DFT results

## TaHfGe₂ (P4/mmm, #123)
GGA-PBEsol results
elastic stiffness constant C13: 40.21 GPa
elastic stiffness constant C33: 361.6 GPa
elastic stiffness constant C44: 30.43 GPa
VRH Poisson's ratio: 0.312
longitudinal acoustic velocity (polycrystalline average): 4.479 km s⁻¹
transverse sound velocity vt of the polycrystalline aggregate: 2.341 km s⁻¹

## Si₅C₃ (Cm, #8), biaxially strained by -0.8% in the (001) plane
r²SCAN results
longest Si bond length in the first coordination shell: 2.268 angstrom
(001) out-of-plane strain: 0.557 %

## rock-salt CrN
HSE03 results
remark: not the ground state
computed energy gap: 0.00 eV

## ordered W₀.₅Mo₀.₅N (P3m1, #156)
GGA-PBEsol results
atomic volume: 9.9 Å³/atom

## half-Heusler PdMnSb (F4̄3m, #216), AFM stacking of FM (111) layers
GGA-PBE results
atomic volume: 20.2 Å³/atom
experiment: PdMnSb (F-43m): volume = 20.16 Å³/atom (diffraction)

## half-Heusler ZnLiN, biaxially strained by +1.6% in the (110) plane, cell otherwise fixed
GGA-PBE results
computed energy gap: 0.54 eV
experiment: unstrained ZnLiN (F-43m): band gap = 1.91 eV (at an unstated temperature)

## SnNiCuAu (Pmm2, #25)
GGA-PBE results
electronic density of states near the Fermi level (within about 0.2 eV): 0.421 states/eV per atom

## ordered WGe₀.₂₅Si₁.₇₅ (Pm, #6), [100]–[010] shear strain: +3.6%
GGA-PBE results
⟨dNN⟩: 2.601 angstrom
minimum distance from W to its nearest neighbors: 2.590 angstrom
longest W bond length in the first coordination shell: 2.709 angstrom

## Cs2Te3 (Cmc21)
PBE0@PBE results
computed energy gap: 1.52 eV

## Ni₂Co₂RuSi₁₀ (R3̄m, #166), biaxially strained by -1% in the (0001) plane
GGA-PBEsol results
electronic density of states near the Fermi level (within about 0.4 eV): 0.247 states/eV per atom
strain-induced change in total energy: 2.976 meV atom⁻¹
avg. in-plane stress (+ = tension): -3.629 GPa

## Ni₄Pd₃ (R3̄m, #166), non-spin-polarized
RPBE results
remark: doubtful: it includes the strain energy of another functional's geometry
E − E(FM start): 76.76 meV per Ni atom

## CoCuNiSn (F-43m)
r²SCAN+rVV10 results
net spin moment: 0.43 μB per atom